Computed values

GaAl2N3 in Cmc21, #36
functional: r2SCAN
density: 4.28 g cm⁻³
energy relative to the most stable decomposition products: 1 meV atom⁻¹
cohesion energy: 5.37 eV/atom

ZrSi2N4 in P-3m1, neutral N vacancy, N-rich
functional: r2SCAN
energy of formation: 3.55 eV

Co2Zn2N in P4/mmm, #123
functional: PBEsol
remark: the magnetic order is undecided
net spin moment: 0.00 μB/atom

Na2ZnGeO4 in I-4, #82
functional: HSE06
calculated minimum direct band gap: 4.50 eV
calculated band gap in the presence of spin-orbit coupling: 4.50 eV
density: 3.89 g cm⁻³
energy relative to the most stable decomposition products: 12 meV atom⁻¹

Ti2FeCo5 in P4/mmm, #123
functional: r2SCAN
v_F (rms): 3.30 10⁵ m/s
Drude plasma frequency for E ∥ a: 4.36 eV
ħω_p,b: 4.36 eV
unscreened plasma frequency along c: 2.66 eV

ScZr3C3Br2 in P21/m, #11
functional: r2SCAN
formation enthalpy: -1.28 eV/atom

CsPt2Sb in Pmmn
functional: r2SCAN+rVV10
formation enthalpy: -0.41 eV/atom

Sr3LaRu2Ta2O12 in P-1
functional: r2SCAN
remark: the magnetic order is undecided
largest atom-resolved magnetic moment: 0.43 μ_B
magnetization: 0.05 T
absolute value of the spin polarization at E_F: 99 %
ferromagnetic stabilization energy relative to the lowest competing magnetic order: 0.5 meV per magnetic atom

Ni5SiO7 in R3m
functional: r2SCAN+U
bulk modulus: 203 GPa

H3P5O9 in P-1
functional: r2SCAN
formation enthalpy: -1.63 eV/atom

CsHf4ON5 in R-3m
functional: r2SCAN+rVV10
net spin moment: 0.00 μB/atom

vanadium(V) oxide in P4/n, #85
functional: r2SCAN
G-modulus: 31 GPa
Young's modulus (Y): 69 GPa

NiIr3Si2(112) surface in P-4m2, #115, spin-paired calculation
functional: r2SCAN
work function φ: 5.10 eV

BeThPO4N in P21/c, #14
functional: r2SCAN
density: 6.31 g cm⁻³
energy relative to the most stable decomposition products: 46 meV atom⁻¹
cohesion energy: 6.49 eV/atom

Sr2NiO4 in Pbam, (111) surface, no spin
functional: r2SCAN
ionization potential: 3.11 eV

RuSn4Te2 in P-3m1
functional: PBEsol
mean atomic volume: 26.5 Å^3/atom

CdGa2Se4 in R3
functional: r2SCAN with spin-orbit coupling
spin-orbit split-off energy Δ_SO (r2SCAN): 0.336 eV
r2SCAN spin splitting at the valence band maximum: 0.000 meV
VBM k-linear spin-splitting strength (r2SCAN+SOC): 0.04 eV Å
Rashba contribution to the spin texture at the valence band edge (r2SCAN): 0.00 %
r2SCAN spin splitting at the conduction band minimum: 0.000 meV

gallium trifluoride in R-3c, #167
functional: optB86b-vdW
net spin moment: 0.00 μB/atom

Y2Te3O12 in Pbcn
functional: HSE06
formation enthalpy: -1.67 eV/atom

Al3BC in P63/mmc
functional: r2SCANh
net spin moment: 0.00 μB/atom

RbYO2 in R-3m
functional: r2SCAN
bulk modulus: 88 GPa

germania in Fddd, #70
functional: HSE06
mean atomic volume: 14.1 Å^3/atom
expt.: GeO2 (P42/mnm): volume = 9.22 Å³/atom (diffraction)

Ho2ScHfRe6Os2(01-12) surface in P3m1, #156
functional: r2SCAN
surface energy per unit area: 2.64 J/m2

SrNdGaO4 in P21/c, #14
functional: r2SCAN
formation enthalpy: -2.96 eV/atom